Computed values

We ran DFT (r2SCAN) on HfTi5In2 (space group Cmmm, #65) and found that its volume is 19 Å³ per atom. When magnesium metagermanate (space group R32, #155) is calculated with MS0, the volume is 10 Å³ per atom. Experiment gives MgGeO3 (C2/c) a volume of 10.88 Å³/atom (293 K, diffraction). We ran hybrid DFT (HSE06) on SnSiC (space group P-3m1) and found that its volume is 18 Å³ per atom. We ran DFT-PBEsol on BaSr3Mg2As2P2 (space group Cm, #8) and found that its volume is 28 Å³ per atom. When SnH4 (space group C2/c) (at 3 GPa) is calculated with DFT (LDA) (remark: doubtful: it relaxed to a cell whose proportions differ from the given one's by over 8%), the volume is 10 Å³ per atom. We ran LC-ωPBE on BaCa2Zn3O3S3 (space group R3, #146) and found that its volume is 18 Å³ per atom. When A15 Nb3Rh ((001) plane strained biaxially by +1.5%) is calculated with r2SCAN-L, the volume is 18 Å³ per atom. In experiments on unstrained Nb3Rh (Pm-3n), the volume is 16.73 Å³/atom (diffraction). We ran DFT-PBEsol on calcium disulphide (space group I4/mcm, #140) and found that its volume is 20 Å³ per atom. We ran mBEEF on HgGaS2 (space group I4/mcm) and found that its volume is 23 Å³ per atom. We ran DFT (r2SCAN) on Ba2PtCu (space group Amm2, #38) and found that its volume is 31 Å³ per atom. When chalcopyrite cadmium tin diarsenide (+1% [110] uniaxial strain) is calculated with HISS, the volume is 28 Å³ per atom. When Ca2GeS3 (space group P-3m1) is calculated with DFT-PBEsol, the volume is 22 Å³ per atom.